Computed values

PBEsol gives HgZnTe2 (P-4m2) an a of 4.437 Å, a c lattice constant of 6.319 Å, a crystallographic density D<sub>x</sub> of 6.958 g/cc, an average nearest-neighbor distance ⟨d<sub>NN</sub>⟩ of 2.687 Å and a Zn–neighbour distance averaged over the 4 closest atoms of 2.647 Å.
PBE gives a substitutional Ga impurity at the Sn site (Ga<sub>Sn</sub>) in SnSi<sub>3</sub>C<sub>4</sub> (#156) (biaxially strained by +1.5% in the ordered crystal's own (0001) plane, 1 out of 4) an a of 3.265 Å, a c lattice constant of 10.56 Å and a volume change per atom of -0.282 %.
r²SCAN+D3(BJ) predicts that Zn<sub>3</sub>CdCl<sub>8</sub> (#166) has an a of 7.236 Å, a c lattice constant of 17.39 Å, a crystallographic density D<sub>x</sub> of 3.741 g/cc, an average nearest-neighbor distance ⟨d<sub>NN</sub>⟩ of 2.479 Å and a mean spacing of neighbouring layers of 5.796 Å.
r2SCAN gives F substituting for O in anatase-type ZrO2 (I41/amd) (25% F) an a of 4.151 Å, a c lattice constant of 9.962 Å, a mean dopant–neighbour distance over the 3 closest atoms of 2.195 Å and a volume change per atom of -0.385 %.
PBE+D3(BJ) predicts that ZnGe<sub>2</sub>SiTe<sub>2</sub> (#160) has an a of 4.057 Å, a c lattice constant of 32.98 Å, a crystallographic density D<sub>x</sub> of 5.235 g/cc, an average nearest-neighbor distance ⟨d<sub>NN</sub>⟩ of 2.498 Å and a mean spacing of neighbouring layers of 10.99 Å.
PBE+D3(BJ) gives WTeSe (#12) an a of 27.35 Å, a cell parameter along the b axis of 3.383 Å, a c lattice constant of 5.833 Å, a crystallographic density D<sub>x</sub> of 9.770 g/cc, an average nearest-neighbor distance ⟨d<sub>NN</sub>⟩ of 2.594 Å and an interaxial angle β in the conventional cell of 100.3 degrees.
PBEsol gives Hf substituting for Zr (site 2 of 2) in ZrTaC2 (P-3m1) (1 in 9) an a of 3.216 Å, a c lattice constant of 15.75 Å, a mean dopant–neighbour distance over the 6 closest atoms of 2.298 Å and a volume change per atom of -0.157 %.
PBEsol gives a substitutional Si impurity at the P site (Si<sub>P</sub>) (next to 4 Ga) in Ga<sub>3</sub>AlP<sub>4</sub> (#115) (1 out of 16) an a of 3.842 Å, a c lattice constant of 11.00 Å, a mean dopant–neighbour distance over the 4 closest atoms of 2.388 Å and a volume change per atom of 0.511 %.
LDA predicts that GaIn<sub>2</sub>P<sub>2</sub>As (#156) has an a of 4.073 Å and a c lattice constant of 9.982 Å.
PBE predicts that a substitutional Ga impurity at the Ge site (Ga<sub>Ge</sub>) in Zr<sub>5</sub>Ge<sub>3</sub> (#193) (Ga doping level: 8.33%) has an a of 8.089 Å, a c lattice constant of 5.629 Å, a mean dopant–neighbour distance over the 11 closest atoms of 2.970 Å and a volume change per atom of 0.212 %.
r2SCAN predicts that a freestanding sheet of TiPt<sub>2</sub>S<sub>2</sub>Se<sub>4</sub> has an a of 3.604 Å, a cell parameter along the b axis of 18.27 Å, an average nearest-neighbor distance ⟨d<sub>NN</sub>⟩ of 2.441 Å, a geometric thickness (center to center of the outermost atoms) of 3.138 Å and a S–neighbour distance averaged over the 3 closest atoms of 2.414 Å.
PBEsol gives a substitutional S impurity at the Br site (S<sub>Br</sub>) in Cs<sub>2</sub>ClBr (#123) ((001)-oriented, in-plane biaxial strain of +1.2%, 1 of 8 sites doped) an a of 4.203 Å, a c lattice constant of 8.287 Å, a mean dopant–neighbour distance over the 14 closest atoms of 3.868 Å and a volume change per atom of 0.114 %.
LDA gives cubic STO (#221) an a of 3.858 Å. As measured, it has a = 3.905 Å (cubic perovskite, single crystal, XRD).
PBEsol gives FeNiB<sub>2</sub> (#11) an a of 3.925 Å, a cell parameter along the b axis of 3.017 Å, a c lattice constant of 5.199 Å, a crystallographic density D<sub>x</sub> of 7.349 g/cc, an average nearest-neighbor distance ⟨d<sub>NN</sub>⟩ of 1.945 Å and an interaxial angle β in the conventional cell of 91.60 degrees.
PBE predicts that a substitutional Ti impurity at the Zr site (Ti<sub>Zr</sub>) in zirconium monotelluride (#187) (Ti doping level: 25%) has an a of 3.772 Å, a c lattice constant of 3.834 Å, a mean dopant–neighbour distance over the 6 closest atoms of 2.878 Å and a volume change per atom of -2.589 %.
PBE+D3(BJ) gives a substitutional Br impurity at the Se site (Br<sub>Se</sub>) (next to 3 W) in WMoSe<sub>2</sub>S<sub>2</sub> (#156) (1 out of 8) an a of 3.207 Å, a c lattice constant of 12.45 Å, a mean dopant–neighbour distance over the 3 closest atoms of 2.627 Å and a volume change per atom of -0.317 %.
PBEsol gives cadmium selenide (#36) (at a (11-20) biaxial strain of -0.8%) an a of 4.334 Å, a cell parameter along the b axis of 7.402 Å and a c lattice constant of 6.975 Å.
PBEsol gives a substitutional Zr impurity at the Hf site (Zr<sub>Hf</sub>) (site 1 of 3) in Hf<sub>3</sub>TiC<sub>2</sub>N<sub>2</sub> (#160) (Zr doping level: 8.33%) an a of 3.181 Å, a c lattice constant of 30.96 Å, a mean dopant–neighbour distance over the 6 closest atoms of 2.276 Å and a volume change per atom of 0.260 %.
PBE predicts that PZT 50/50 (#107) has an a of 5.624 Å and a c lattice constant of 9.206 Å.
r2SCAN predicts that a substitutional Fe impurity at the Co site (Fe<sub>Co</sub>) (site 2 of 3) in Li<sub>4</sub>Co<sub>3</sub>OF<sub>8</sub> (#8) (1 out of 9) has an a of 9.594 Å, a cell parameter along the b axis of 2.820 Å, a c lattice constant of 11.32 Å, a mean dopant–neighbour distance over the 6 closest atoms of 2.064 Å and a volume change per atom of 0.176 %.
PBE predicts that RuCo5Ni (Cm) has an a of 8.384 Å, a cell parameter along the b axis of 2.529 Å, a c lattice constant of 7.543 Å, a crystallographic density D<sub>x</sub> of 9.482 g/cc, an average nearest-neighbor distance ⟨d<sub>NN</sub>⟩ of 2.488 Å and an interaxial angle β in the conventional cell of 95.56 degrees.
rev-vdW-DF2 gives GeBiSbS<sub>4</sub> (#160) an a of 3.913 Å and a c lattice constant of 37.69 Å.
PBE gives Al2PSb (Ima2) an a of 8.297 Å, a cell parameter along the b axis of 8.315 Å and a c lattice constant of 11.71 Å.
LDA predicts that a slab cut parallel to the (001) plane of titanium disilicide (thickness t ≈ 8 Å) has an a of 4.696 Å, a cell parameter along the b axis of 4.696 Å, an average nearest-neighbor distance ⟨d<sub>NN</sub>⟩ of 2.495 Å and a geometric thickness (center to center of the outermost atoms) of 6.371 Å.